First-principles data

Formula	Space group	Case	Method	Result	experiment
MoSeTe	P-6m2	-	r2SCAN meta-GGA	conduction-band effective mass 0.71 m₀	-
ordered AlSe$_{0.5}$S$_{0.5}$	-	two-dimensional (2D) nanosheet, strained -2% along both in-plane axes	MACE-MPA-0 (machine-learned potential)	lowest optical phonon frequency at Γ (imaginary shown as negative) 70.66 1/cm	-
V$_2$IrNiSi$_2$	R3m	constrained to the V$_2$CoNiSi$_2$ lattice	GGA-PBEsol	calculated bandgap energy 0.00 eV	-
niobium	-	-	BLYP	N(E) within ~0.2 eV of E$_F$ 1.506 states/eV per atom; mean Fermi velocity ⟨v$_F$⟩ 5.632 10⁵ m/s; intraband plasma frequency ω$_p$ (isotropic average) 9.545 eV; direction-averaged ρλ 3.778 10⁻¹⁶ Ω m²	plasma energy 7.21 eV (from infrared Drude fit, optical), product of resistivity and mean free path 3.7 10⁻¹⁶ Ω m² (the empirical constant of Goodman and Kuhn)